Computed values

Compound	Symmetry	System	Functional	Remark	Result	expt.
LiGaGe	F-43m, No. 216	-	PET-OMAD-S (machine-learned potential)	-	bulk modulus K 53 GPa	-
2H delafossite CuAlO2	-	-	DFT (PBEsol)	-	wavenumber of the lowest-lying optical phonon at the Brillouin zone centre (negative if imaginary) 72.56 1/cm; average lattice thermal conductivity at room temperature 60.88 W/mK; lattice thermal conductivity perpendicular to the c axis at room temperature 53.36 W/mK; lattice thermal conductivity κ_L along c at room temperature 75.91 W/mK; orientation-averaged phonon thermal conductivity at room temperature for isotopically pure material 61.73 W/mK	CuAlO2 (delafossite, R-3m): thermal conductivity = 3.5 W/(m K) (298 K, bulk material), thermal conductivity = 3.5 W/(m K) (298 K)
rhombohedral Al4C3	R-3m	at 20 GPa	DFT (PBEsol)	-	unit-cell parameter a 3.232 Å; cell length c 24.13 Å; mass per unit volume 3.285 g/cm^3; mean distance to the closest neighbouring atom 1.904 Å; smallest first-neighbour distance of aluminum 1.861 Å; maximum first-shell bond length around aluminum 2.097 Å	Al4C3 (9R, R-3m) at ambient pressure: a = 3.33, c = 24.89 Å (X-ray diffraction); Al4C3 (R-3m) at ambient pressure: density = 2.99 g/cm³ (specific gravity)
cubic BAs	F-43m	at 12 GPa	GFN1-xTB (tight binding)	-	calculated E_g^dir 3.712 eV	BAs (F-43m) at ambient pressure: smallest direct gap = 4.12 eV (298 K, ellipsometry)
AlB2-type TaB2	P6/mmm	-	DFT (PBEsol)	-	C33 482.3 GPa; C44 227.7 GPa; Poisson's ratio (Voigt–Reuss–Hill average) 0.227; longitudinal acoustic velocity (polycrystalline average) 6.973 km/s; speed of sound (shear waves, polycrystal) 4.143 km/s; θ_D from elastic constants 656.0 K	Debye temperature = 452 K (calorimetric, low temperature, acoustic modes only convention, low-temperature heat capacity)
Ga2AlN3	P-3m1, No. 164	on the lattice of Sc2AlN3	DFT (PBE)	-	calculated E_g^dir 1.756 eV	Ga2AlN3 (alloy, P63mc): band gap = 4.09 eV (film, photoluminescence peak)
K4ICl3	Pm-3m	-	DFT (PBE)	-	E_form -1.86 eV per atom	-
alpha-Ti	P6_3/mmc, No. 194	-	r2SCAN meta-GGA	-	V/N 17.3 Å³/atom	volume = 17.66 Å³/atom (diffraction)
hexagonal Na3Sb	-	+2% biaxial strain in the (0001) plane, other dimensions held	GW (G0W0 from PBE)	-	calculated E_g^dir 0.846 eV	Na3Sb (hexagonal, P63/mmc): band gap = 1.1 eV (n-type photocathode)
TiZrC2	I4_1/amd, No. 141	-	r2SCAN meta-GGA	-	average DOS within approximately ±0.2 eV of the Fermi level 0.131 states/eV per atom; G_H 171.0 GPa; modulus of elasticity (Hill average) 414.4 GPa; C11 475.0 GPa; C12 115.6 GPa; C13 120.8 GPa	-
rutile GeO2	P4_2/mnm, No. 136	-	DFT (PBEsol)	-	reciprocal of the direction-averaged inverse hole effective mass 1.262 m_e; G_H 133.4 GPa; modulus of elasticity (Hill average) 335.5 GPa; C11 296.0 GPa; C12 172.2 GPa	shear modulus = 150.8 GPa (rutile structure, 298 K, isotropic average), Young's modulus = 378 GPa (tetragonal, isotropic average), C11 = 337.2 GPa (single crystal, ultrasonics), C12 = 188.2 GPa (rutile structure, 298 K)
wurtzite BP	-	-	PET-OMat-S (machine-learned potential)	-	V/N 11.8 Å³/atom	BP (F-43m): volume = 11.68 Å³/atom (diffraction)
hcp Mg	P6_3/mmc, No. 194	-	DFT (PBEsol)	without LO-TO splitting	highest Γ-point phonon frequency 255 1/cm	highest zone-centre phonon = 7.23 THz (hcp, 290 K, Γ3+ mode, from force-constant fit to measured phonon data)
2H-SnS2	P-3m1, No. 164	+1.6% biaxial strain in the (0001) plane	GW (G0W0 from PBE)	-	calculated band gap E_g 1.76 eV	unstrained SnS2 (CdI2 type, P-3m1): band gap = 2.21 eV (indirect, optical absorption)
CsCl-type RuSi	-	-	PET-OMat-S (machine-learned potential)	-	E_form -0.62 eV per atom	RuSi (phase not stated): formation enthalpy = -84.5 kJ/mol (298 K)
hexagonal close-packed Lu	-	-	r2SCAN meta-GGA	-	average DOS within approximately ±0.2 eV of the Fermi level 1.555 states/eV per atom; average Fermi velocity 3.215 10⁵ m/s	-
gamma-TiAl	-	-1.5% biaxial strain in the (001) plane	PET-MAD-S 1.6 (machine-learned potential)	-	total energy per atom referenced to zero strain 3.728 meV/atom; avg. in-plane stress (+ = tension) -2.602 GPa	-
smithsonite (ZnCO3)	R-3c	-	MACE-MPA-0+D3(BJ) (machine-learned potential)	-	V/N 9.7 Å³/atom	volume = 9.39 Å³/atom (diffraction)
antifluorite Li2Te	Fm-3m	-	PET-MAD-S 1.6+D3(BJ) (machine-learned potential)	-	average lattice thermal conductivity at room temperature 10.93 W/mK; orientation-averaged phonon thermal conductivity at room temperature for isotopically pure material 12.04 W/mK	-
SrPb3F8	Pm-3m, No. 221	-	DFT (PBEsol)	doubtful	reciprocal of the direction-averaged inverse hole effective mass 4.009 m_e	-
BeMoO4	F-43m, No. 216	-	r2SCAN meta-GGA	-	mass per unit volume 2.369 g/cm^3; mean distance to the closest neighbouring atom 1.640 Å; unit-cell parameter a 7.796 Å; average Mo-site bond length (4 nearest neighbors) 1.759 Å	-
TaNbN	P4/nmm	-	DFT (PBEsol)	-	V/N 12.8 Å³/atom	-
B2 IrAl	-	at 10 GPa	MS2	-	V/N 12.8 Å³/atom	-
Mo3Ag	Pm-3m, No. 221	-	EAM (force field)	-	G_H 47.52 GPa; modulus of elasticity (Hill average) 129.2 GPa; C11 190.1 GPa; C12 135.3 GPa; C44 68.73 GPa; Poisson's ratio (Voigt–Reuss–Hill average) 0.360	-